First-principles data

| Compound | Symmetry | Case | Theory | Remark | Result | observed |
|---|---|---|---|---|---|---|
| In$_4$Sn | C2/m | (001) biaxial strain, ε = +1.5% | PBEsol | - | average volume per atom 26.3 Å³ per atom | - |
| BaPdGe$_3$ | I4mm | uniaxial strain ∥ [110]: -3%, transverse dimensions constant | r²SCAN | - | nearest-neighbor distance averaged over all atoms 2.697 Å; shortest bond length from Ge to its first coordination sphere 2.523 Å; largest Ge–ligand distance in the first coordination shell 2.698 Å | - |
| Sc$_2$MnRu$_2$Sn | C2/m | - | r²SCAN | - | average volume per atom 16.7 Å³ per atom | - |
| Co$_5$IrNi$_3$ | P31m | - | PBEsol | - | density of states within about 0.4 eV of the Fermi energy 1.290 states/eV per atom; electron spin polarization in an energy window around E$_F$ -37.28 %; G$_H$ 126.1 GPa; E$_{VRH}$ 322.0 GPa; maximum zone-centre vibrational frequency of the computational cell 285.4 cm^-1; max. atomic spin moment m$_s$ 1.725 μ_B | - |
| α-molybdenum(IV) telluride | - | uniaxial strain ε = -1.5% along [1-100] | HSE06 | - | calculated lowest direct bandgap 1.460 eV | MoTe2 (P63/mmc): smallest direct gap 1.06 eV (roughly, as the A exciton's energy, at an unstated temperature, by spectroscopic ellipsometry, on exfoliated multilayer flakes) |
| InGaAlP$_3$ | P3m1 | - | TASK | - | harmonic mean of the directional hole effective masses 0.303 m₀ | - |
| CrAu$_5$ | P2/m | - | PBEsol | not the ground state; doubtful: it relaxed to a cell whose proportions differ from the given one's by over 8% | isotropic aggregate V$_P$ 3.433 km s⁻¹; polycrystalline shear wave velocity 1.329 km s⁻¹; Debye temperature (elastic) 175.8 K | - |
| AcCuSeO$_6$ | P312 | - | r2SCAN+rVV10 | - | average volume per atom 12.9 Å³ per atom | - |
| C49 titanium disilicide | Cmcm | - | LDA | - | density of states within about 0.2 eV of the Fermi energy 0.255 states/eV per atom | - |
| Hf$_2$Zr$_2$O | P4/mmm | - | BEEF-vdW | - | lowest zone-center optical phonon frequency (negative if imaginary) 108.5 cm^-1 | - |
| ordered Al0.5In0.5GaS2Se | No. 1 | +2.4% uniaxial strain along [010] | PBEsol | without LO-TO splitting | highest optical phonon frequency at Γ 424 cm^-1 | - |
| BaY | P-6m2 | - | HSEsol | - | density of states within about 0.2 eV of the Fermi energy 1.485 states/eV per atom; Fermi velocity averaged over the Fermi surface 2.165 10⁵ m/s | - |